How well do first-principles methods describe α-Li3N?

### Debye temperature
| source | value | notes |
|---|---|---|
| PET-OMAD-S+D3(BJ) (machine-learned potential) | 800.9 K | calculated |
| PBE | 761.9 K | calculated |
| r²SCAN | 781 K | calculated |
| measured | 670 K | alpha, hexagonal, single crystal, calorimetric, heat-pulse relaxation calorimetry |

### Formation energy
| source | value | notes |
|---|---|---|
| HSE06 | -0.376 eV/atom | calculated |
| LDA | -0.562 eV/atom | calculated |
| PBE | -0.378 eV/atom | calculated |
| PET-OMat-S (machine-learned potential) | -0.427 eV/atom | calculated |
| PBEsol | -0.425 eV/atom | calculated |
| revPBE | -0.29 eV/atom | calculated |
| BEEF-vdW | -0.391 eV/atom | calculated |
| r²SCAN | -0.446 eV/atom | calculated |
| rev-vdW-DF2 | -0.468 eV/atom | calculated |
| HSE06+D3 | -0.507 eV/atom | calculated |
| PBE0 | -0.383 eV/atom | calculated |
| RPBE | -0.283 eV/atom | calculated |
| PET-OMATPES (a learned potential that was trained on r2SCAN), at its own relaxed structure and not DFT's | -0.468 eV/atom | calculated |
| the RPA on formation and cohesion (on PBE's orbitals) | -0.43 eV/atom | calculated |
| measured | -170 kJ/mol, or -0.43 eV per atom | formation enthalpy, by oxide melt drop solution calorimetry |
| measured | -165 kJ/mol, or -0.428 eV/atom | formation enthalpy, 298 K |
| measured | -164.6 kJ/mol, or -0.4265 eV/atom | formation enthalpy, 298 K |

### Volume
| source | value | notes |
|---|---|---|
| BLYP | 11.12 Å³/atom | calculated |
| PBEsol | 10.86 Å³/atom | calculated |
| r2SCAN+D3(BJ) | 10.81 Å³/atom | calculated |
| PBE | 11.06 Å³/atom | calculated |
| HSE06 | 10.74 Å³/atom | calculated |
| PET-MAD (a learned potential that was trained on r2SCAN), at its own relaxed structure and not DFT's | 10.9 Å³/atom | calculated |
| rVV10 | 11.02 Å³/atom | calculated |
| PET-OMATPES (a learned potential that was trained on r2SCAN), at its own relaxed structure and not DFT's | 10.9 Å³/atom | calculated |
| LDA | 10.29 Å³/atom | calculated |
| vdW-DF3-opt2 | 10.87 Å³/atom | calculated |
| r²SCAN | 10.88 Å³/atom | calculated |
| PBE0 | 10.75 Å³/atom | calculated |
| SevenNet-0 (machine-learned potential) | 11.22 Å³/atom | calculated |
| SCAN | 10.8 Å³/atom | calculated |
| measured | 11.36 Å³/atom | diffraction |